orthorhombic PtSi(101)/tetragonal HgCdTe$_2$(100) [zincblende (110)] interface
functional: r2SCAN+rVV10
shortest distance across: 2.70 Å
interface dipole: 0.435 eV

cubic Rb$_2$Te(111)/trigonal SrZn$_2$P$_2$(0001) interface
functional: r2SCAN+rVV10
work of separation: 0.365 J/m²
shortest distance across: 2.90 Å
interface dipole: -2.20 eV

B2 SmRh(100)/tetragonal Hf$_5$Te$_4$(110) interface
functional: r2SCAN+rVV10
work of separation: 2.60 J/m²
shortest distance across: 2.48 Å
contact potential: 0.835 eV

cubic ZnS(110)/orthorhombic SiSe$_2$(110) interface
functional: r2SCAN+rVV10
work of separation: 0.269 J/m²
shortest distance across: 2.78 Å
interface dipole: 0.556 eV

Fm-3m Pt(111) on R-3m NaTlO2(10-14)
functional: r2SCAN+rVV10
shortest distance across: 2.09 Å
interface dipole: 1.90 eV

ZrSi/Si(100)
functional: DFT-r2SCAN
interface energy: 1.62 J/m²

CoLuC$_2$ [Amm2]
functional: r2SCAN+rVV10
density: 9.59 g/cm³
energy above competing phases: -56 meV/atom
cohesive energy: 6.65 eV/atom
states at Fermi level: 0.38 per eV per atom

La2ZnBi4 [P-4m2], (112) surface
functional: r2SCAN+rVV10
surface energy: 0.8 J/m²

2D heterostructure GaSe/InSe
functional: r2SCAN+rVV10
binding energy: 11.7 meV/Å²
spacing: 3.52 Å
interface dipole: -0.0165 eV

hexagonal ScB$_2$(10-11)/orthorhombic Rb$_2$ZnCl$_4$(010) interface
functional: r2SCAN+rVV10
shortest distance across: 2.07 Å
interface dipole: 0.723 eV

Hf3SnO8 [P2]
functional: r2SCAN+rVV10
work of adhesion to Ag(111) by r2SCAN+rVV10: 1.05 J/m²
wetting ratio with Ag(111) by r2SCAN+rVV10: 0.45

monoclinic AlNbO$_4$(001)/cubic Si(100) interface
functional: r2SCAN+rVV10
shortest distance across: 1.72 Å

monoclinic Al$_2$O$_3$(100) with a L12-ordered CuAu$_3$(100) overlayer
functional: r2SCAN+rVV10 with HSE06 band edges
remark: this method failed a lab check: a barrier's change between two metals on one substrate
electron barrier: 2.24 eV
hole barrier: 4.40 eV

α-Ta(110)/rhombohedral CuGaO$_2$(01-12) interface
functional: r2SCAN+rVV10
shortest distance across: 2.04 Å
interface dipole: 0.551 eV

Nb$_5$Sb$_4$ [I4/m]
functional: DFT-r2SCAN
volume: 21 Å³ per atom
experiment: volume 21.02 Å³/atom (diffraction)

AlSr$_2$SbO$_6$ [Fm-3m]
functional: DFT-r2SCAN
energy of formation: -2.8 eV per atom

Sb(0001)/Si-terminated Ti$_3$SiC$_2$(0001) (312 MAX type)
functional: r2SCAN+rVV10
work of separation: 0.760 J/m²
contact angle: 0 degrees
spacing: 2.27 Å

rhombohedral B$_6$As(0001) with a face-centered cubic Au(111) overlayer
functional: r2SCAN+rVV10 with HSE06 band edges
remark: this method failed a lab check: a barrier's change between two metals on one substrate
electron barrier: 1.68 eV
hole barrier: 1.71 eV

2D heterostructure PtSe$_2$/SnS$_2$
functional: r2SCAN+rVV10
binding energy: 13.2 meV/Å²
spacing: 3.45 Å
interface dipole: 0.0370 eV

tetragonal NiSi$_3$P$_4$(100)/monoclinic TaON(100) heterostructure
functional: r2SCAN+rVV10 with HSE06 band edges
valence offset (film less substrate): 1.73 eV
conduction offset (film less substrate): -0.436 eV

In$_{0.25}$Ga$_{0.75}$As/ZnS$_{0.0625}$Se$_{0.9375}$ interface grown on In$_{0.25}$Ga$_{0.75}$As(110)
functional: HSE06 with spin–orbit coupling
hole barrier from the first layer into the second: 0.938 eV
computed first layer's gap: 0.880 eV
computed second layer's gap: 2.10 eV

TiSi$_2$(010) (Cmcm)/emplectite BiCuS$_2$(100) interface
functional: r2SCAN+rVV10
shortest distance across: 2.27 Å
interface dipole: -0.975 eV

α-Al(100)/monoclinic ZrO$_2$(111) interface
functional: r2SCAN+rVV10
remark: this method failed a lab check: work of separation
work of separation: 1.05 J/m²

rhombohedral Sr$_3$P$_2$O$_8$(01-12) with a cubic Nb$_3$Ge(110) overlayer
functional: r2SCAN+rVV10 with HSE06 band edges
remark: this method failed a lab check: a barrier's change between two metals on one substrate
electron barrier: 2.61 eV
hole barrier: 4.93 eV

Cr(110) on W2C(111) (ζ-Fe2N structure)
functional: r2SCAN+rVV10
work of separation: 3.97 J/m²
work of adhesion (at most twice the metal's surface energy): 3.97 J/m²
contact angle: 74.6 degrees
spacing: 1.22 Å

β-In$_{0.25}$Ga$_{1.75}$O$_3$/β-Al$_{0.5}$In$_{0.25}$Ga$_{1.25}$O$_3$ interface grown on β-Al$_{0.25}$In$_{0.25}$Ga$_{1.5}$O$_3$(010)
functional: a dielectric-dependent hybrid with spin–orbit coupling
electron barrier from the first layer into the second: 0.433 eV
computed first layer's gap: 4.79 eV
computed second layer's gap: 5.11 eV

Pm-3m TiRu(100) on I-4 Cu2ZnGeTe4(001)
functional: r2SCAN+rVV10
remark: this method failed a lab check: work of separation
work of separation: 2.97 J/m²

B1 MgO(100)/hexagonal AlN(10-10) heterostructure
functional: r2SCAN+rVV10 with HSE06 band edges
valence offset (film less substrate): -1.10 eV
conduction offset (film less substrate): -0.0528 eV
experiment: the interface of AlN with MgO: valence band offset 0.2 eV (AlN's edge is the higher, film, XPS), conduction band offset 1.5 eV (MgO's edge is the higher, film, XPS)

Co$_2$Sc$_6$Si [P-62m]
functional: DFT-r2SCAN
energy of formation: -0.2 eV per atom

Fd-3m ZnCr2O4(100) on R-3 Ba2BiSbO6(01-12), fit 3
functional: r2SCAN+rVV10
shortest distance across: 1.80 Å

2D heterostructure CdBr$_2$/Mo$_{0.5}$W$_{0.5}$S$_2$
functional: r2SCAN+rVV10 with HSE06 band edges
electron barrier from the lower sheet into the upper: 0.487 eV

Fd-3m LaRh2(100) on I4/mmm Sr2TiO4(001)
functional: r2SCAN+rVV10 with HSE06 band edges
remark: this method failed a lab check: a barrier's change between two metals on one substrate
electron barrier: 0.276 eV
hole barrier: 3.26 eV